r²SCAN gives Ag$_{2}$AuAl in I4/mmm, #139 a volume of 16.6 Å³ per atom.

r²SCAN+rVV10 predicts that tetragonal GaCoLa2Sb in P4/mmm, tetragonal has a volume of 25.2 Å³ per atom.

r²SCAN predicts that Rb3GdF6 in C2/m has a volume of 21.5 Å³ per atom.

r²SCAN+rVV10 gives Tl4NpTe4 in C2/m a volume of 35.2 Å³ per atom.

r²SCAN+U+rVV10 predicts that ScCrO$_{2}$Cl$_{2}$ in Pmm2, #25 has a volume of 17.1 Å³ per atom.

r²SCAN gives Ca$_{2}$Zn$_{3}$Sn$_{6}$ in Cmcm, #63 a volume of 24.6 Å³ per atom.

When Ba4GeAs4 (P-43n) is measured, the volume is 33.56 Å³/atom (diffraction). r²SCAN+rVV10 gives Ba$_{4}$GeAs$_{4}$ in P$\bar{4}$3n, #218 a volume of 33.4 Å³ per atom.

r²SCAN predicts that BiP$_{5}$ in P2$_{1}$/m, #11 has a volume of 22.2 Å³ per atom.

r²SCAN+rVV10 predicts that C$_{20}$H$_{10}$La$_{2}$O$_{18}$ in P$\bar{1}$, #2 has a volume of 10.8 Å³ per atom.

r²SCAN+rVV10 gives TcI$_{3}$Br in P2$_{1}$/m, #11 a volume of 33.4 Å³ per atom.

r²SCAN predicts that CaMg$_{3}$Ag in Cmmm, #65 has a volume of 24.5 Å³ per atom.

r²SCAN gives CoNi$_{6}$Zn$_{3}$ in P2$_{1}$/m, #11 a volume of 11.2 Å³ per atom.

r²SCAN predicts that HfNiAl$_{5}$ in P4/mmm, #123 has a volume of 15.9 Å³ per atom.

r²SCAN+U predicts that K$_{4}$Mg$_{3}$VF$_{12}$ in Im$\bar{3}$m, #229 has a volume of 13.0 Å³ per atom.

r²SCAN+rVV10 gives KYMgSe$_{3}$ in Cmcm, #63 a volume of 28.1 Å³ per atom.

r²SCAN predicts that La$_{3}$IO$_{8}$ in Cmcm, #63 has a volume of 14.3 Å³ per atom.

r²SCAN+U gives Ca$_{2}$BiMnO$_{6}$ in C2/m, #12 a volume of 12.6 Å³ per atom.

r²SCAN+rVV10 predicts that Sr2GaSbSe5 in Cmc21 has a volume of 26.8 Å³ per atom.

r²SCAN predicts that Na$_{2}$Ta$_{2}$(P$_{2}$O$_{7}$)$_{3}$ in P6$_{3}$/m, #176 has a volume of 14.6 Å³ per atom.

r²SCAN predicts that TiPt$_{5}$Al in P4/mmm, #123 has a volume of 15.6 Å³ per atom.

r²SCAN gives HfNb2Pd in P4mm a volume of 18.1 Å³ per atom.

r²SCAN gives FeNi$_{8}$Pt$_{2}$ in C2/m, #12 a volume of 11.6 Å³ per atom.

r²SCAN gives La$_{2}$RuCu$_{3}$Ge$_{4}$ in P$\bar{4}$m2, #115 a volume of 18.2 Å³ per atom.

r²SCAN predicts that Fe$_{3}$Ni$_{20}$B$_{6}$ in Fm$\bar{3}$m, #225 has a volume of 9.6 Å³ per atom.